HSE06+D3 predicts that Ga2SeS (P-3m1) has a calculated Eg (direct) of 2.25 eV, a calculated band gap including spin-orbit coupling of 1.95 eV, a density of 4.68 g/cc and an energy relative to the most stable decomposition products of 11 meV per atom.
r2SCAN+rVV10 predicts that Sc4GeSe3 (Pm-3m) has a cell volume per atom of 20.2 Å3/atom.
r²SCAN predicts that NiY₂Dy (Pnma, #62) has a cell volume per atom of 26.4 Å3/atom.
r²SCAN predicts that Y₁₆Si₃₁P (Fmm2, #42) has a density of 4.16 g/cc, an energy relative to the most stable decomposition products of 119 meV per atom, a cohesive energy (E_coh) of 5.02 eV per atom and a density of states at the Fermi level of 0.43 per eV per atom.
HSE06 gives Pb31VSe32 (Pm-3m) a calculated bandgap of 0.62 eV.
r²SCAN gives ZrHf₅Sr₂₄O₃₆ (P3̄, #147) a net magnetization of 0.00 Bohr magnetons per atom.
r²SCAN predicts that Pd₄SrTe₂ (P4₂/mnm, #136) has a density of 8.89 g/cc, an energy relative to the most stable decomposition products of 47 meV per atom, a cohesive energy (E_coh) of 3.95 eV per atom and a density of states at the Fermi level of 0.49 per eV per atom.
r2SCANh gives Ba3Sn13O16 (P-6) (no spin) a calculated Eg (direct) of 2.59 eV and a density of 6.03 g/cc.
r²SCAN gives WHf (Cmmm, #65) an E_form of 0.22 eV per atom.
band alignment in G0W0 (on r2SCAN's bands) predicts that the (001) AlGa₃N₄ surface (Pm, #6) has an E_vac − E_VBM at the G0W0 level of 7.19 eV and an E_vac − E_CBM (G0W0, most stable face) of 3.07 eV.
r²SCAN predicts that SnSi₇ (P4̄3m, #215) has a calculated bandgap of 0.38 eV.
r2SCAN+rVV10 predicts that In₂Ba₄Te₂S₅ (P4/mbm, #127) has a density of 5.13 g/cc, an energy relative to the most stable decomposition products of -26 meV per atom and a cohesive energy (E_coh) of 4.46 eV per atom.
r2SCAN+rVV10 gives Zr5Sb3S (P63/mcm) a γ (most stable face and termination) of 0.78 J/m^2 and a Φ (lowest-energy face, lowest-energy termination) of 4.43 eV.
r²SCAN predicts that AlSr₃O₄F (I4/mcm, #140) has a cell volume per atom of 14.1 Å3/atom.
RPBE predicts that ScAu2Al (Fm-3m) (compare: mixture) has a DFT-RPBE band gap energy Eg of 0.00 eV. In the lab, it shows a band gap of 0 eV (a metal, no gap).
HSE06+D3 gives SnHgS₃ (P2₁/m, #11) an E_form of -0.37 eV per atom.
r²SCAN gives Sr6CaSn(BO3)6 (R-3) an E_form of -2.96 eV per atom.
r2SCAN+U+rVV10 predicts that KGdCuO3 (C2/m) has a cell volume per atom of 14.2 Å3/atom.
HSE06 gives Rb₃BAs₂ (C2/c, #15) a calculated Eg (direct) of 2.38 eV and a calculated band gap including spin-orbit coupling of 1.96 eV.
r²SCAN predicts that the (110) facet of dmitryivanovite (Al₂CaO₄) has a specific surface energy of 1.50 J/m^2.
G0W0 with spin-orbit coupling gives CdSiN₂ (Pna2₁, #33) a calculated bandgap of 3.03 eV.
r²SCAN predicts that the (001) Ca₃NCl₃ surface (P2₁/m, #11) has an ionization energy of 5.37 eV.
r²SCAN predicts that the (112) Al₄C₂SeS surface (I4̄, #82) (remark: may be polar) has a specific surface energy of 2.01 J/m^2.
r2SCAN+rVV10 gives interstitial He in MgHgZn2Se4 (I-42m) an interstitial helium binding energy of -0.52 eV, a V(host + one He atom) − V(host) of 3.7 Å³ and a M_tot(host cell + one He atom) − M_tot(host cell) of 0.00 Bohr magnetons.